Simulation summary

DFT (PBEsol) predicts that Cs2SnCl3Br (I4mm) has an elastic constant C33 of 32.31 GPa, an elastic constant C44 of 3.71 GPa, a Hill-averaged Poisson ratio of 0.327, a longitudinal sound speed in the polycrystalline material of 2.752 km s⁻¹, a S-wave velocity of the polycrystalline material of 1.397 km s⁻¹ and a Debye temperature derived from elastic moduli of 139.0 K.

DFT (r2SCAN) predicts that Rb3CoH6 (Fm-3m) (+1.2% equibiaxial strain in (111)) has a median optical transition energy E_med of 6.964 eV, an energy relative to the unstrained structure of 0.535 meV per atom and an average of the two in-plane principal stresses (tension taken as positive) of 0.573 GPa.

DFT (r2SCAN) gives Ta2TiVC3 (Cm) a volumetric mass density of 10.09 g/cc, an average distance from each atom to its closest neighbor of 2.086 Å, a lattice parameter a of 10.30 Å, a b of 3.098 Å, a lattice constant c of 5.261 Å and an angle β between the conventional lattice vectors a and c of 103.2 °.

OFR2 predicts that W3GaC2 (P63/mmc) (at 4 GPa) has a N(E) within ~0.4 eV of EF of 0.606 states/eV per atom.

DFT (PBEsol) gives ZrSi5N8 (I-4) a formation energy per atom of -1.12 eV/atom.

r²SCAN-L predicts that Hf3Pt2NiGe3 (P3m1) has a volume per atom of 18.5 Å³/atom.

DFT (r2SCAN) predicts that PbHg2Te3 (P-3m1) (at 3 GPa) has a (V − V0)/V0 of -5.293 %.

DFT (LDA) predicts that Sr2Se3 (P-1) (remark: doubtful) has an average high-frequency dielectric constant of 8.337 and a n_avg (long-wavelength limit, mean over directions) of 2.887.

DFT (PBEsol) predicts that Co3RuNi4Si4 (Cc) has a formation energy per atom of -0.55 eV/atom.

DFT (r2SCAN) predicts that Pd2CuIn (P4/mmm) (-1% equibiaxial strain in (110)) has a N(E) within ~0.2 eV of EF of 0.203 states/eV per atom, a mean Fermi velocity ⟨vF⟩ of 6.473 10⁵ m/s, an energy relative to the unstrained structure of 2.315 meV per atom and an average of the two in-plane principal stresses (tension taken as positive) of -2.409 GPa.

DFT (PBEsol) predicts that IrMn (P4/mmm) (+1.2% shear strain between [110] and [001]) has a magnetization M of 0.00 μ_B/atom.

MS1 gives CrNi2 (Fmmm) a N(E) within ~0.4 eV of EF of 0.719 states/eV per atom, a spin polarisation in the vicinity of the Fermi level of -1.83 % and a maximum spin magnetic moment on a single atom of 2.243 μ_B.

DFT (r2SCAN) gives Ta5Cr2 (R-3m) ((0001) plane strained biaxially by +1.5%, remaining dimensions unchanged) a N(E) within ~0.2 eV of EF of 1.017 states/eV per atom, an energy relative to the unstrained structure of 10.31 meV per atom and an average of the two in-plane principal stresses (tension taken as positive) of 6.588 GPa.

WC gives Ga2AlP3 (Cm) (+1% biaxial strain in the (010) plane) a calculated band gap of 1.30 eV.

DFT (LDA) gives Nb2Pt2Se5Te3 (P3m1) (remark: doubtful: it includes the strain energy of another functional's geometry) a formation energy per atom of -0.42 eV/atom.

PBEsol+U predicts that MnNiSe2O8 (P-3m1) (remark: not the ground state; doubtful) has a hole conductivity effective mass (directional harmonic mean) of 1.713 m_e.

r²SCAN0 gives ZrS2 (zirconium(IV) sulfide) (Pca21) a calculated band gap of 2.58 eV. In the lab, ZrS2 (1T, P-3m1) shows a band gap of 1.7 eV.

WC predicts that HfAgZn2 (Fm-3m) has a volume per atom of 16.1 Å³/atom.

DFT (PBEsol) predicts that MnNi6Al (P4/mmm) has a N(E) within ~0.2 eV of EF of 0.954 states/eV per atom, a spin polarisation in the vicinity of the Fermi level of -14.84 % and a maximum spin magnetic moment on a single atom of 3.025 μ_B.

mBEEF gives Fe5Ga (Cmmm) a N(E) within ~0.2 eV of EF of 0.576 states/eV per atom, a spin polarisation in the vicinity of the Fermi level of -36.43 % and a maximum spin magnetic moment on a single atom of 2.717 μ_B.

DFT (PBEsol) predicts that Ti6Ge2Si (P-62m) has a bulk modulus B0 of 144 GPa.

DFT (r2SCAN) gives FeAlGe (Pnma) a magnetization M of 0.33 μ_B/atom.

r²SCAN+SOC predicts that AlB2-type CrB2 (P6/mmm) has a magnetization M of 0.67 μ_B/atom.

PBEsol+SOC predicts that Na2ScTiO4 (P2/m) (+2.4% equibiaxial strain in (001)) has a N(E) within ~0.2 eV of EF of 0.377 states/eV per atom, a maximum spin magnetic moment on a single atom of 0.778 μ_B and a largest absolute orbital contribution to an atom's magnetic moment of 0.031 μ_B.